Calculated properties

* hexagonal tungsten silicide (No. 180), -3.6% (0001) biaxial strain: optB88-vdW V/N 13.2 Å³/atom; vs measured: unstrained WSi2 (I4/mmm): volume 13.48 Å³/atom (diffraction)
* C1 Mo1 N1 Ti1 (No. 160): SevenNet-l3i5 (machine-learned potential) V/N 10.2 Å³/atom
* C1 Ge1 Si2 (No. 115), [110] axis strained uniaxially by +2%: LAK V/N 15.7 Å³/atom
* Cu (copper): GFN1-xTB (tight binding) V/N 14.0 Å³/atom; vs measured: volume 11.81 Å³/atom (diffraction)
* c-zirconium(IV) oxide, under 4 GPa: SevenNet-0 (machine-learned potential) V/N 11.2 Å³/atom; vs measured: ZrO2 (Fm-3m) at ambient pressure: volume 10.99 Å³/atom (diffraction)
* titanium tungsten aluminum carbide Ti2W2AlC3 (No. 156), [0001] axis strained uniaxially by -2%: PET-OMAD-S (machine-learned potential) V/N 11.6 Å³/atom
* copper cobalt aluminum oxide CuCo2AlO4 (No. 12), -1% (001) biaxial strain: PBE V/N 10.2 Å³/atom
* Fe (elemental iron) (No. 225), spins antiparallel between neighbouring (001) planes: PBEsol V/N 10.3 Å³/atom; vs measured: Fe (Fm-3m): volume 11.58 Å³/atom (diffraction)
* Na3ScF6 (sodium hexafluoroscandate) (No. 225): PBEsol V/N 14.4 Å³/atom; vs measured: Na3ScF6 (P21/c): volume 13.20 Å³/atom (diffraction)
* InGa2AlSe6 (R3): PBEsol V/N 22.0 Å³/atom
* demicheleite-(I) (bismuth thioiodide) (No. 62), [100] axis strained uniaxially by -1.5%: rev-vdW-DF2 V/N 30.4 Å³/atom; vs measured: unstrained BiSI (Pnma): volume 29.62 Å³/atom (diffraction)
* molybdenum iron nickel phosphide MoFeNi2P2 (No. 38): SevenNet-0 (machine-learned potential) V/N 11.8 Å³/atom